Calculated properties

monoclinic PdGeO3 (C2/m, no. 12) | ωB97X | calculated Eg^dir: 8.184 eV | median ħω of optical transitions: 15.30 eV
tetragonal Ge7Si (P-4m2, no. 115), +2% [100] uniaxial strain, lateral dimensions fixed | HSE03 | calculated Eg^dir: 0.765 eV
M-Nb2O5 (I4/mmm) | r2SCAN0 | calculated Eg^dir: 4.295 eV [experiment: Nb2O5 (orthorhombic, Pbam): band gap 3.5 eV]
cubic RbVBr6 (F-43m, no. 216), in the unit cell of CsVBr6 | r2SCAN | calculated Eg^dir: 0.551 eV
monoclinic Rb2LaYTe4 (P2/m, no. 10) | r2SCAN | calculated Eg^dir: 1.850 eV
rhombohedral silicon arsenide (SiAs) (R3m, no. 160) | r2SCAN+D3(BJ)+SOC | calculated Eg^dir: 1.968 eV [experiment: SiAs (C2/m): band gap 1.45 eV (powder, diffuse reflectance)]
CdMgS2 (Cmc21) | r2SCAN | calculated Eg^dir: 1.815 eV
CdTe (P42/mnm), +1.12% shear strain between [001] and [110] | BLYP | calculated Eg^dir: 0.747 eV [experiment: unstrained CdTe (F-43m): band gap 1.45 eV (298 K)]
trigonal AlSBr (P3m1, no. 156) | r2SCAN0 | calculated Eg^dir: 4.775 eV
orthorhombic Ga2BPAs2 (Imm2, no. 44), +1% (001) biaxial strain | evGW0@r2SCAN | calculated Eg^dir: 1.386 eV
2H-silver aluminate, shear strain of +1.2% between the [11-20] and [1-100] directions | Hartree-Fock | calculated Eg^dir: 11.86 eV
lanthanum zirconate pyrochlore, +2% (001) biaxial strain | HISS | calculated Eg^dir: 6.325 eV | orientationally averaged effective hole mass (harmonic average): 0.818 m_e
tetragonal Hg2Zn5S7 (I-4m2, no. 119), -2% (001) biaxial strain | HSE06 | calculated Eg^dir: 1.696 eV | orientationally averaged effective hole mass (harmonic average): 0.487 m_e | elastic strain energy: 4.252 meV/atom | mean in-plane stress σ∥ (positive = tensile): -1.612 GPa
rhombohedral Ba4CaTe5 (R-3m, no. 166), +1.5% (0001) biaxial strain | HSE06 | calculated Eg^dir: 2.782 eV | elastic strain energy: 2.646 meV/atom | mean in-plane stress σ∥ (positive = tensile): 0.728 GPa
hexagonal silica (SiO2) (P6322, no. 182), -2% [1-100] uniaxial strain | PBEsol+D3(BJ) | calculated Eg^dir: 6.083 eV [experiment: unstrained SiO2 (P42/mnm): optical gap 8.75 eV (single crystal, 290 K, optical absorption threshold)]
trigonal ZnBeSeTe (P3m1, no. 156) | PBEsol | calculated Eg^dir: 1.128 eV
trigonal Pb2CdBr6 (P-31m, no. 162) | RS-DDH | calculated Eg^dir: 4.139 eV
Hf3TiO8 (Cmmm), on the lattice of Hf3ZrO8 | HSE06 | calculated Eg^dir: 3.139 eV
monoclinic CdSbO2F (P21/m, no. 11), -2% [010] uniaxial strain | HSE06+D3 | calculated Eg^dir: 3.164 eV | orientationally averaged effective hole mass (harmonic average): 0.790 m_e | elastic strain energy: 1.949 meV/atom | σ (uniaxial, tension positive): -1.925 GPa
monoclinic Cd2Hg2Zn4SeS7 (Pm, no. 6), shear strain of +4.5% between the [010] and [001] directions | M06-SX | calculated Eg^dir: 1.834 eV
monoclinic ZnSnGeO5 (C2/c, no. 15) | PBEsol | calculated Eg^dir: 1.802 eV
rhombohedral Ga2Al5P7 (R3m, no. 160) | mBEEF | calculated Eg^dir: 2.533 eV
rhombohedral Pb3CdS2Se2 (R3m, no. 160), -1.5% (11-20) biaxial strain | HSE12s | calculated Eg^dir: 0.934 eV
trigonal MgZn5Se2Te4 (P3m1, no. 156), +2.4% (0001) biaxial strain | PBEsol | calculated Eg^dir: 0.806 eV